Computed values

Q: What does HSE06 give for sodium bismuthate (NaBiO$_{3}$) in P$\bar{3}$1c?
A: The volume per atom is 14.7 Å³ per atom.
When NaBiO3 (R-3) is measured, the volume is 14.30 Å³/atom (diffraction).

Task: estimate the r2SCAN result for Na$_{2}$ZnSiSe$_{4}$ in I$\bar{4}$2m.
Answer: weighted surface energy γ̄ (Wulff shape) 0.26 J/m2, relative area of the most exposed facet family in the Wulff construction 53 %, particle flatness (Wulff model) 1, elongation of the Wulff polyhedron 2.74, equilibrium crystal shape (ECS) sphericity Ψ 0.83 and formation energy ΔE$_{f}$ for a 5 nm crystallite -0.886 eV per atom

Task: estimate the r2SCAN result for an Y$_{3}$AlN(2 1 1) slab in Pm$\bar{3}$m.
Answer: E$_{surf}$ 1.49 J/m2

Task: estimate the r2SCAN result for Ti$_{5}$Mo$_{2}$Zn$_{2}$C$_{6}$ in R$\bar{3}$m.
Answer: formation enthalpy -0.70 eV per atom

Q: What does r2SCAN+U give for VReO$_{6}$ in P1 (treated as non-magnetic)?
A: The theoretical density is 5.59 g/cm³.

Task: estimate the r2SCAN result for BaVReO$_{7}$ in P2$_{1}$.
Answer: incompressibility 21 GPa

Task: estimate the HSE06 result for nickel chromate (NiCrO$_{4}$) in Cmcm.
Answer: calculated band gap E$_{g}$ 2.95 eV

Task: estimate the HSE06 result for BaSr$_{3}$Ti$_{4}$O$_{12}$ in P4/mmm.
Answer: magnetic moment per atom 0.00 μB per atom

Task: estimate the the study of a defect (r2SCAN, against HSE06's band edges) result for the H interstitial (H$_{i}$) in BeSi$_{3}$As$_{2}$ in P$\bar{4}$m2.
Answer: defect formation energy at mid-gap under the most favorable growth conditions 1.91 eV

Task: estimate the r2SCAN result for MgVOsIr in P4mm (remark: the magnetic order is undecided).
Answer: maximum on-site magnetic moment 0.42 μ_B, μ_0M_s 0.00 T, magnitude of the spin polarisation P at the Fermi energy 0.00 % and energy change from FM to the most stable non-FM ordering 0.0 meV per magnetic atom

Q: What does r2SCAN give for TaAl$_{2}$Ge in I4/mmm?
A: The formation enthalpy is -0.15 eV per atom.

Task: estimate the r2SCAN+U result for inverse spinel manganese gallate in P4$_{1}$22.
Answer: maximum on-site magnetic moment 4.17 μ_B, μ_0M_s 0.00 T and energy change from FM to the most stable non-FM ordering -46 meV per magnetic atom
In experiments on MnGa2O4 (spinel, Fd-3m), the ordered moment is 3.6 μB (for Mn, Mn2+ on tetrahedral A sites, neutron diffraction).

Task: estimate the r2SCAN result for Mn$_{5}$Al$_{4}$Bi in P4/nmm.
Answer: formation enthalpy -0.20 eV per atom

Q: What does PBEsol give for Hf$_{3}$GaB$_{3}$Sb$_{2}$ in P321?
A: The magnetic moment per atom is 0.00 μB per atom.

Task: estimate the an optimally tuned hybrid (PBE-based) result for Ag$_{2}$AlBSe$_{4}$ in I$\bar{4}$.
Answer: tuned amount of Fock exchange in the short range 32.9 % and spread Ω of the Wannier function used in the optimal tuning 2.48 Å²

Q: What does r2SCAN give for a Rh$_{2}$BiTe(10$\bar{1}$0) slab in P$\bar{6}$m2 (remark: on the Bi side of (10−10), next to Rh)?
A: The r2SCAN dissociative adsorption energy of H$_{2}$ (adjacent fragments) is -0.04 eV.

Task: estimate the r2SCAN result for a LiCu$_{5}$P$_{2}$S$_{8}$(0 1 2) slab in Pm.
Answer: E$_{surf}$ 0.30 J/m2

Task: estimate the r2SCAN result for a 4H-silicon carbide(20$\bar{2}$1) slab (remark: may be polar).
Answer: E$_{surf}$ 3.46 J/m2
As measured, SiC (phase not stated) has a mean surface energy of 2.8 J/m² (ceramic).

Task: estimate the HSE06 result for LaAg$_{2}$GaSe$_{4}$ in I222.
Answer: calculated E$_{g}$ (direct) 1.01 eV, calculated E$_{g}$ (with SOC) 0.75 eV, theoretical density 6.20 g/cm³ and formation energy ΔE$_{cp}$ relative to the most competing phases 69 meV per atom

Q: What does r2SCAN+U give for rock-salt MnO in Fm-3m?
A: The volume per atom is 11.0 Å³ per atom.
Experimentally, MnO (Fm-3m) has a volume of 10.98 Å³/atom (diffraction).

Task: estimate the r2SCAN result for Lu2InSi2 in Pbam.
Answer: shear elastic modulus 44 GPa and E-modulus 112 GPa

Q: What does r2SCAN give for Ti$_{12}$V$_{2}$Mo$_{2}$N$_{15}$ in Immm?
A: The shear elastic modulus is 191 GPa and the E-modulus is 469 GPa.

Q: What does r2SCAN give for Be$_{3}$B$_{2}$O$_{3}$N$_{2}$ in R3m?
A: The incompressibility is 285 GPa.

Q: What does r2SCAN give for La9O9(O3)(O2)4 in Cm?
A: The weighted surface energy γ̄ (Wulff shape) is 0.39 J/m2, the relative area of the most exposed facet family in the Wulff construction is 68 %, the particle flatness (Wulff model) is 3.53, the elongation of the Wulff polyhedron is 1.32, the equilibrium crystal shape (ECS) sphericity Ψ is 0.64 and the formation energy ΔE$_{f}$ for a 5 nm crystallite is -2.809 eV per atom.

Task: estimate the r2SCAN result for a ZnGa$_{5}$HfN$_{7}$(0 1 0) slab in Cm.
Answer: VBM depth below vacuum 4.34 eV

Task: estimate the HSE06 result for yttrium disilicate (Y$_{2}$Si$_{2}$O$_{7}$) in C2.
Answer: calculated band gap E$_{g}$ 6.40 eV

Q: What does r2SCAN+rVV10 give for a Na$_{2}$SnGeP$_{2}$(1 1 0) slab in Pmn2$_{1}$?
A: The E$_{surf}$ is 0.72 J/m2.

Q: What does r2SCAN give for a Ni$_{4}$GeB(0 0 1) slab in Pnma (treated as non-magnetic)?
A: The E$_{surf}$ is 1.76 J/m2.

Task: estimate the r2SCAN result for Th$_{2}$Tc$_{3}$CoSi$_{4}$ in Ccce.
Answer: average vacancy-set energy 2.42 eV

Q: What does r2SCAN give for the (010) surface of Na2MoO4 in Pnma?
A: The E$_{surf}$ is 0.31 J/m2.

Q: What does r2SCAN give for MnGa$_{14}$SiAs$_{16}$ in Cm?
A: The calculated band gap E$_{g}$ is 0.73 eV.

Task: estimate the r2SCAN result for the (001) surface of In8Ge7O24(CO4) in Cm.
Answer: E$_{surf}$ 1.14 J/m2